PrMn2O5 (Pbam): theory against experiment

Density: lab: 5.9 g/cm³ (X-ray) | calculated: r2SCAN+U 5.81 g/cm³; hybrid DFT (HSE06) 5.88 g/cm³
Volume: lab: 11.60 Å³/atom (diffraction); 11.64 Å³/atom (diffraction) | calculated: r2SCAN+U 11.82 Å³/atom; hybrid DFT (HSE06) 11.68 Å³/atom